Simulation summary

Formula & Symmetry & Case & Functional & Volume [Å³ per atom] & measured \\
\hline
lanthanum lead titanium oxide La$_{2}$PbTiO$_{6}$ & R3, No. 146 & - & PBEsol & 15.1 & - \\
La2Bi2In2O & I4/mmm & - & PBEsol & 28.3 & - \\
CsRbCa2Bi2 & P4mm & - & HSE06 & 44.7 & - \\
C$_{10}$H$_{8}$N$_{2}$ & P2$_{1}$/c, No. 14 & - & r2SCAN+rVV10+SOC & 10.1 & volume 10.67 Å³/atom (100 K, diffraction) \\
InSeCl7 & P1 & at 4 GPa & MACE-MPA-0+D3(BJ) (machine-learned potential) & 24.0 & - \\
barium lead tantalum sulfide BaPbTa$_{2}$S$_{6}$ & P4/mmm, No. 123 & - & r2SCAN & 22.6 & - \\
β-zirconium monosilicide & Cmcm, No. 63 & [001] axis strained uniaxially by -2% & HISS & 17.2 & unstrained ZrSi (Cmcm): volume 17.49 Å³/atom (diffraction) \\
SiTe$_{2}$ (silicon ditelluride) & Pa-3, No. 205 & - & OFR2 & 25.5 & - \\
CeAu4ZnGa & P42/mmc & - & PET-OMat-S (machine-learned potential) & 19.8 & - \\
1T-niobium(IV) selenide & P-3m1, No. 164 & - & GFN1-xTB (tight binding) & 17.3 & NbSe2 (P-6m2): volume 21.56 Å³/atom (diffraction) \\
C16H4F6P2S2 & P-1 & - & HSE06+D3 & 12.8 & - \\
Ca-In-Sn compound CaInSn & P6$_{3}$/mmc, No. 194 & - & r2SCAN & 27.0 & - \\
wolframite-type ferrous tungstate & - & +2.25% (001) biaxial strain & MACE-MPA-0 (machine-learned potential) & 12.4 & unstrained FeWO4 (P2/c): volume 11.13 Å³/atom (diffraction) \\
Ta-W-Mo compound Ta$_{3}$W$_{2}$Mo$_{3}$ & Pmmm, No. 47 & +2% (001) biaxial strain & PBEsol & 16.6 & - \\
C16H4Br4N4 & P-1 & - & rVV10 & 13.3 & - \\
Pb3HgTe4 & P4/mmm & at 8 GPa & LDA & 27.3 & - \\
zirconium carbide Zr$_{3}$C$_{4}$ & Immm, No. 71 & - & PET-OMat-S (machine-learned potential) & 12.2 & - \\
ordered Ga$_{0.4}$Al$_{0.6}$As & Cm, No. 8 & - & GFN1-xTB (tight binding) & 22.6 & - \\
Ti2TaC & P63/mmc & at 15 GPa & HSE06 & 13.2 & - \\
CoPtNiSi3 & Pmm2 & - & mBEEF & 13.2 & - \\
Ta3Nb4Ru6 & R-3m & - & PET-OMat-S (machine-learned potential) & 16.4 & - \\
ordered Pd$_{2}$Al$_{1.5}$Ga$_{1.5}$ & Pm, No. 6 & ordering with Pm symmetry, 61% of pairs unlike & PBEsol & 15.8 & - \\
orthorhombic cadmium diphosphide & - & P = 2 GPa & HSE06 & 22.7 & CdP2 (Pna21) at ambient pressure: volume 23.07 Å³/atom (diffraction) \\
BaO$_{6}$PW & P312, No. 149 & - & MACE-MPA-0 (machine-learned potential) & 14.4 & - \\
copper cadmium lead telluride Cu$_{2}$CdPbTe$_{4}$ & I-42m, No. 121 & - & N12 & 30.7 & - \\
Ga$_{2}$MgSSe$_{3}$ & P1, No. 1 & [001] axis strained uniaxially by -1% & PBEsol & 24.2 & - \\
cesium scandium selenide CsScSe$_{2}$ & Immm, No. 71 & P = 8 GPa & HSE06 & 28.6 & - \\
Ta-Ru-Co compound Ta$_{2}$Ru$_{5}$Co & P4/mmm, No. 123 & -3% (100) biaxial strain & PET-OMat-S (machine-learned potential) & 14.0 & - \\
Au1 Hf3 N1 & No. 221 & (110) biaxial strain, ε = +2% & r2SCAN & 17.2 & - \\
Nb5V2 & I4/mmm & -3.6% biaxial strain in the (001) plane & PBEsol & 15.7 & - \\
Hf-Zn compound Hf$_{8}$Zn & I4/mmm, No. 139 & P = 1 GPa & r2SCAN & 21.1 & - \\
palladium iron boride PdFe$_{5}$B$_{2}$ & Immm, No. 71 & ferromagnetic & r2SCAN & 10.8 & - \\